* rhombohedral BaSeSO$_6$ in R3, #146, (0001)-plane biaxial strain: +0.8%: r2SCAN+D3(BJ) energy relative to the unstrained cell 0.476 meV/atom, mean in-plane stress, positive in tension 0.298 GPa
* tetragonal LiAlS$_2$ in P$\bar{4}$m2, #115: DFT (LDA) (remark: doubtful) hole mass (harmonic mean over directions) 1.145 m_e
* monoclinic Al$_3$InN$_2$PAs in Cm, #8: PET-OMat-S (machine-learned potential) highest zone-centre vibration of the computed cell 623.6 cm⁻¹, energy of mixing from In4N2PAs and Al4N2PAs in the Cm structure 81.28 meV/atom
* rhombohedral In$_3$Al$_2$P$_2$As$_3$ in R3m, #160: SevenNet-l3i5 (machine-learned potential) volume 25.9 Å³ per atom
* A15 V$_3$Al, [110] axis strained uniaxially by +0.75%: MACE-MPA-0 (machine-learned potential) energy relative to the unstrained cell 0.049 meV/atom, uniaxial stress, positive in tension 0.442 GPa
* rhombohedral Cs$_2$RbZn$_3$H$_9$ in R$\bar{3}$m, #166: DFT-PBEsol formation energy -0.08 eV per atom
* monoclinic Sr$_2$Ni$_2$In$_5$Sn in C2, #5: HSEsol (remark: doubtful) energy of mixing from SrNiSn3 and SrNiIn3 in the I4mm structure -15.51 meV/atom
* rhombohedral IrPt$_3$Rh$_4$ in R$\bar{3}$m, #166, at 4.5 GPa: DFT-r2SCAN lowest optical phonon at the zone centre (negative if imaginary) 105.5 cm⁻¹
* monoclinic Mg$_3$ZnSeTe$_3$ in Cm, #8, (100)-plane biaxial strain: +0.75%: DFT-r2SCAN energy relative to the unstrained cell 0.847 meV/atom, mean in-plane stress, positive in tension 0.585 GPa
* orthorhombic In$_5$Zn in Cmmm, #65: DFT-r2SCAN formation energy 0.07 eV per atom
* trigonal MgO in P3m1, #156: DFT-PBEsol lowest optical phonon at the zone centre (negative if imaginary) 84.03 cm⁻¹, mean lattice thermal conductivity at 300 K 66.59 W/(m K), lattice thermal conductivity across the c axis at 300 K 74.74 W/(m K), mean lattice thermal conductivity at 300 K with a single isotope of each element 73.18 W/(m K) [observed: MgO (Fm-3m): thermal conductivity = 36 W/(m K) (filler material), thermal conductivity = 60 W/(m K) (295 K)]
* AsSe in C2/m, on the lattice of AuSe: DFT-HSE06 theoretical band gap 0.00 eV [observed: unstrained AsSe (amorphous): optical gap = 2.0 eV (approximate)]